Simulation summary

| Formula | Space group | Case | experimental value | Functional | Remark | Result |
|---|---|---|---|---|---|---|
| Sc₄Te₅ | No. 87 | - | - | r²SCAN+rVV10 | - | Wulff-averaged surface energy 0.52 J/m^2; dominant facet family's share of the equilibrium crystal shape (ECS) area 57 %; Wulff shape flatness 1.179; elongation of the crystal's equilibrium form 1; sphericity of the equilibrium crystal shape 0.83; energy of formation of a 5 nm nanocrystal -1.277 eV atom⁻¹ |
| jeppeite (K₂Ti₆O₁₃) | - | - | band gap = 3.5 eV (powder), density = 3.3 g/cm³ (single crystal, 298 K) | hybrid DFT (HSE06) | - | calculated smallest direct gap 4.62 eV; mass density 3.59 g/cc; formation energy ΔEcp relative to the most competing phases -17 meV atom⁻¹ |
| Cu7Ge | P21/m | (401) surface | - | DFT (r2SCAN) | - | surface energy γ 1.32 J/m^2 |
| Ti4BeN2 | Cmcm | - | - | DFT (r2SCAN) | - | calculated energy gap 0.00 eV |
| Bi3ScS6 | R-3 | (11-20) surface | - | band alignment in G0W0 (on r²SCAN's bands) | - | ionization energy (G0W0) 6.18 eV; EA (G0W0) 3.77 eV; G0W0 valence band offset Ev(Si) − Ev(material) for the most stable surface 0.24 eV; lowest carrier injection barrier from silicon in single-shot GW 0.24 eV; CBO vs Si (G0W0, most stable face) 0.85 eV |
| chalcopyrite CuAlTe₂ | - | - | density = 5.5 g/cm³ (chalcopyrite) | r²SCAN+rVV10 | - | mass density 5.30 g/cc; formation energy ΔEcp relative to the most competing phases -33 meV atom⁻¹; cohesive energy 3.60 eV atom⁻¹ |
| ThCo₂B₂ | No. 139 | - | - | DFT (r2SCAN) | - | enthalpy of formation -0.48 eV atom⁻¹ |
| Ca₈Zn₄Ge₅Si₃O₂₈ | No. 1 | - | - | r²SCAN+rVV10 | - | net magnetization 0.00 μB/atom |
| Mn₂Pt₅Ge | No. 55 | - | - | DFT (r2SCAN) | - | maximum local magnetic moment 4.15 μB; saturation magnetization 0.00 T; magnitude of the spin polarization at the Fermi level 0.00 %; energy of the lowest non-ferromagnetic order relative to the ferromagnetic state -43 meV per magnetic atom |
| CsDyW₂O₈ | No. 15 | - | - | hybrid DFT (HSE06) | 4f levels left out | calculated energy gap 4.91 eV |
| InTaF₆(1 0 0) | No. 225 | - | - | r²SCAN+rVV10 | - | electron affinity Eea calculated with a semilocal XC functional 3.21 eV; VBM depth below vacuum (semi-local functional) 7.10 eV |
| RhGa15Ge4Sb8Te4 | Cm | (51-1) surface | - | DFT (r2SCAN) | - | surface energy γ 0.59 J/m^2 |
| Ni₁₆Ti₇SbO₃₂ | No. 215 | - | - | hybrid DFT (HSE06) | - | V/N 10.5 Å3/atom |
| YFe₄Ge₂ | No. 58 | - | - | r²SCAN+rVV10 | - | incompressibility 124 GPa |
| Sc₂CH₂ | No. 164 | - | - | DFT (r2SCAN) | - | mass density 3.20 g/cc; formation energy ΔEcp relative to the most competing phases -36 meV atom⁻¹; cohesive energy 4.81 eV atom⁻¹; DOS at the Fermi level 0.10 per eV per atom |
| Zr6N | P-31m | - | - | DFT (r2SCAN) | - | incompressibility 111 GPa |
| MgZrO₃ | No. 148 | - | - | r²SCAN+rVV10 | - | incompressibility 159 GPa |
| Cu16Fe7ScSn8Se32 | I-42m | - | - | DFT (r2SCAN) | - | enthalpy of formation -0.40 eV atom⁻¹ |
| NbRhSi | Pnma | (112) surface | - | DFT (r2SCAN) | - | vacuum work function 4.59 eV |
| Dy₂Ga₂Al | No. 12 | - | - | DFT (r2SCAN) | - | incompressibility 80 GPa |
| Zr₃SnO₇ | No. 4 | - | - | DFT (r2SCAN) | - | enthalpy of formation -3.21 eV atom⁻¹ |
| α-quartz-type AlPO₄ | - | - | - | hybrid DFT (HSE06) | - | calculated smallest direct gap 7.89 eV |
| BiCuW₂O₈ | No. 2 | pH: 7 | - | a Pourbaix diagram (r²SCAN, with tabulated energies of ions and oxides) | - | ΔG_pbx (pH 7, 1.23 V) 0.11 eV atom⁻¹; atomic fraction lost to dissolution or gas evolution at pH 7 and 1.23 V (excluding O and H) 38 %; V(O-containing solid products)/V(parent) at pH 7, E = 1.23 V 0.5 |
| K₂FeF₆ | No. 139 | - | - | r²SCAN+U | - | calculated energy gap 0.60 eV |
| MnCo₁₀B₃(1 1 1) | No. 225 | - | - | DFT (r2SCAN) | on the Co side of (111), next to Co | r²SCAN barrier height ΔE‡ for dissociating adsorbed H₂O 0.40 eV; r²SCAN co-adsorption energy of adjacent H₂O fragments -1.90 eV; transition-state energy ETS for dissociative adsorption of H₂O (r²SCAN) -0.252 eV |
| HoPtGa | No. 62 | neutral Ho monovacancy (VHo) | - | DFT (r2SCAN) | 4f moments left out | net magnetic moment of the vacancy supercell relative to the pristine supercell 0.00 μB |
| K2Hf3Se6 | C2/m | (001) surface | - | DFT (r2SCAN) | - | surface energy γ 0.31 J/m^2 |
| Re₂B₃ | No. 194 | - | - | DFT (r2SCAN) | - | V/N 9.7 Å3/atom |
| BiInO₂ | No. 74 | - | - | r²SCAN+rVV10 | - | Wulff-averaged surface energy 0.44 J/m^2; dominant facet family's share of the equilibrium crystal shape (ECS) area 35 %; Wulff shape flatness 1.56; elongation of the crystal's equilibrium form 1.44; sphericity of the equilibrium crystal shape 0.86; energy of formation of a 5 nm nanocrystal -1.077 eV atom⁻¹ |
| Ti5Ga3O | P63/mcm | - | - | DFT (r2SCAN) | - | mass density 5.94 g/cc; formation energy ΔEcp relative to the most competing phases -16 meV atom⁻¹; cohesive energy 4.92 eV atom⁻¹; DOS at the Fermi level 0.49 per eV per atom |
| Sc₃Zr₂Sb₃(101̄0) | No. 193 | - | - | DFT (r2SCAN) | - | vacuum work function 4.02 eV |
| Y₅Ag₂Sb | No. 140 | - | - | r²SCAN+rVV10 | - | mass density 6.12 g/cc; cohesive energy 4.37 eV atom⁻¹; DOS at the Fermi level 0.84 per eV per atom |